## infinite-layer CaCuO2
r2SCAN+U results
modulus of rigidity: 74 GPa
Young's modulus (Y): 189 GPa

## BaBeSiO4 (Cm)
HSE06 results
theoretical direct band gap: 6.38 eV

## MgCdSn2As4 (I-4), temperature: 300, carriers: holes, doping: 19
r2SCAN results
hole mobility μh at 300 K along the second-highest-mobility axis (AMSET): 144 cm2/V·s
relative contribution of polar optical phonons to hole scattering in the pure crystal at 300 K: 92 %
intrinsic hole–polar-phonon scattering rate at 300 K: 20.3 per ps
μh (p = 10¹⁹ cm⁻³, 300 K, AMSET): 118 cm2/V·s
electrical conductivity σ computed with AMSET for 10¹⁹ cm⁻³ hole doping at 300 K: 188 S/cm
p-type PF_max (AMSET, best axis, 300 K): 25.1 μW/(cm K²)

## NdPt3Al2 (P6/mmm), (20-21) surface
r2SCAN results
electron work function: 3.99 eV

## LiSc2GaO (P4/mmm), (1 0 1) slab
r2SCAN results
surface energy: 1.44 J/m^2

## inverse perovskite Yb3PbO
r2SCAN results
volume: 21.8 A^3/atom
lab value: volume = 22.94 Å³/atom (diffraction)

## RaMn2As2 (I4/mmm)
r2SCAN results
magnetic moment per atom: 0.00 μB/atom

## Ca2Pt2Pb (C2/c)
r2SCAN results
magnetic moment per atom: 0.00 μB/atom

## Zr48TiSi15 (P1)
r2SCAN results
volume: 20.8 A^3/atom

## ordered MgSnSb1.5P0.5 (C2)
r2SCAN+rVV10 results
heat of formation: -0.23 eV/atom

## Rb3BiBr6 (Pnma)
r2SCAN+rVV10 results
bulk elastic modulus: 16 GPa

## Pd7B3 (P63mc), (11-22) slab
PBEsol results
surface energy: 1.83 J/m^2

## CoRh18Zn10B8 (P4/mbm)
r2SCAN results
modulus of rigidity: 85 GPa
Young's modulus (Y): 226 GPa

## Th2ZnGa3 (Fmmm)
r2SCAN+rVV10 results
density ρ: 9.31 g/cm3
E_hull (compound itself excluded from the hull): -8 meV per atom
cohesive energy Ec: 4.58 eV/atom
density of states at the Fermi energy: 0.39 per eV per atom

## Al2BiP (I-42d), K interstitial (K_i)
a hydrogen-like model (on r2SCAN+rVV10's band mass) results
remark: a hydrogen-like estimate
depth of the donor charge transition level from the CBM: 0.03 eV
depth of the defect's deepest level from the nearer band edge: 0.03 eV

## BiO2 (C2/c)
HSE06 results
theoretical direct band gap: 2.12 eV
lab value: optical gap = 2.0 eV (monoclinic, powder, UV-Vis diffuse reflectance)